tohdite (HAl5O8): calculated and measured properties

Lattice constant a
- experiment: 5.576 Å (299 K, neutron powder diffraction)
- calculated, r²SCAN: 5.577 Å

Lattice constant c
- experiment: 8.761 Å (tohdite, powder)
- experiment: 8.772 Å (299 K, neutron powder diffraction)
- calculated, r²SCAN: 8.762 Å

Density
- experiment: 3720 kg/m³, or 3.72 g/cm³ (tohdite, 298 K)
- calculated, HSE: 3.72 g/cm³
- calculated, r²SCAN: 3.71 g/cm³